Computed values

1. alpha-vanadium hemicarbide: revPBE+D3 V/N 10.4 Å³/atom; vs lab value: volume 10.99 Å³/atom (diffraction)
2. SrMgSnSe4 in Fdd2: SCAN V/N 28.8 Å³/atom; vs lab value: volume 28.47 Å³/atom (293 K, diffraction)
3. tolbachite (copper dichloride): HSE06+D3 V/N 21.1 Å³/atom; vs lab value: volume 21.92 Å³/atom (diffraction)
4. orthorhombic calcium metagermanate perovskite: HSEsol V/N 10.1 Å³/atom; vs lab value: volume 10.32 Å³/atom (diffraction)
5. CsMnBr$_3$ (caesium manganese bromide) in P6$_3$/mmc, #194: SCAN V/N 32.6 Å³/atom; vs lab value: volume 32.76 Å³/atom (diffraction)
6. AlN (aluminium nitride) in F-43m, #216: r2SCAN0 V/N 10.3 Å³/atom; vs lab value: AlN (P63mc): volume 10.43 Å³/atom (diffraction)
7. Cs in Im-3m: revTPSS V/N 120.1 Å³/atom; vs lab value: volume 110.45 Å³/atom (5 K, diffraction)
8. Ba$_3$NiTa$_2$O$_9$ (barium nickel tantalate) in P-3m1, #164: PBE+D3 V/N 13.6 Å³/atom; vs lab value: volume 13.53 Å³/atom (diffraction)
9. rock-salt RbH in Fm-3m: r2SCAN+rVV10 V/N 26.3 Å³/atom; vs lab value: volume 27.50 Å³/atom (diffraction)
10. AlB2-type hafnium diboride: optB88-vdW V/N 10.0 Å³/atom; vs lab value: volume 9.90 Å³/atom (diffraction)
11. β-gallia: BLYP V/N 11.3 Å³/atom; vs lab value: volume 10.44 Å³/atom (273 K, diffraction)
12. NaVSi$_2$O$_6$ in C2/c, #15: revPBE+D3 V/N 10.7 Å³/atom; vs lab value: volume 10.67 Å³/atom (diffraction)
13. K3YF6 in P21/c: DFT (r2SCAN) V/N 18.5 Å³/atom
14. Ca5(PO4)3F in P63/m: AM05 V/N 12.5 Å³/atom; vs lab value: volume 12.52 Å³/atom (diffraction)
15. Li(H2SeO3)(HSeO3) in Pc: DFT (PBE) V/N 11.9 Å³/atom; vs lab value: volume 10.82 Å³/atom (diffraction)
16. Cs$_2$Hg$_3$I$_8$ in Cm, #8: DFT (PBEsol) V/N 44.8 Å³/atom; vs lab value: volume 45.23 Å³/atom (294 K, diffraction)
17. luberoite (Pt$_5$Se$_4$): DFT (r2SCAN) V/N 18.8 Å³/atom; vs lab value: volume 18.35 Å³/atom (diffraction)
18. cryolite (trisodium hexafluoroaluminate): r2SCAN0 V/N 11.3 Å³/atom; vs lab value: volume 11.79 Å³/atom (295 K, diffraction)
19. Th3P4-type La$_3$Se$_4$: PBE+D3 V/N 25.8 Å³/atom; vs lab value: volume 26.56 Å³/atom (diffraction)
20. YAP (yttrium monoaluminate): LAK V/N 10.4 Å³/atom; vs lab value: YAlO3 (P63/mmc): volume 12.34 Å³/atom (diffraction)
21. Pb2O3 in P21/c: r2SCAN+D4 V/N 15.5 Å³/atom; vs lab value: volume 15.28 Å³/atom (diffraction)
22. Tm$_2$S$_3$ (dithulium trisulfide) in Ia-3, #206: PBE0 V/N 24.4 Å³/atom; vs lab value: volume 24.35 Å³/atom (diffraction)
23. Heusler Ni$_2$HfGa: rVV10 V/N 14.3 Å³/atom; vs lab value: volume 13.81 Å³/atom (diffraction)
24. LiEuPSe$_4$ in Ama2, #40: DFT (r2SCAN) V/N 25.9 Å³/atom
25. La$_2$Zr$_2$O$_7$ (lanthanum zirconium oxide) in Fd-3m, #227: PBEsol, at 300 K with vibrations, on the crystal relaxed again in that V/N 14.2 Å³/atom; vs lab value: volume 14.35 Å³/atom (diffraction)
26. orthorhombic dysprosium ferrite: RPBE V/N 11.8 Å³/atom; vs lab value: volume 11.31 Å³/atom (293 K, diffraction)
27. KV$_4$O$_{10}$ in Cmcm, #63: DFT (PBE) V/N 14.1 Å³/atom; vs lab value: volume 13.26 Å³/atom (diffraction)
28. filled skutterudite CeRu4Sb12: r2SCAN+D3 V/N 23.5 Å³/atom
29. Rh2S3 in Pbcn: DFT (r2SCAN) V/N 15.8 Å³/atom; vs lab value: volume 15.54 Å³/atom (diffraction)
30. CeCo3B2 in P6/mmm, no. 191: vdW-DF2 V/N 11.8 Å³/atom; vs lab value: volume 11.23 Å³/atom (diffraction)
31. HoRh2 in Fd-3m: PBE+D3 V/N 17.2 Å³/atom; vs lab value: volume 17.06 Å³/atom (diffraction)
32. Co$_2$Al$_5$ in P6$_3$/mmc, #194: optB86b-vdW V/N 13.7 Å³/atom; vs lab value: volume 13.67 Å³/atom (diffraction)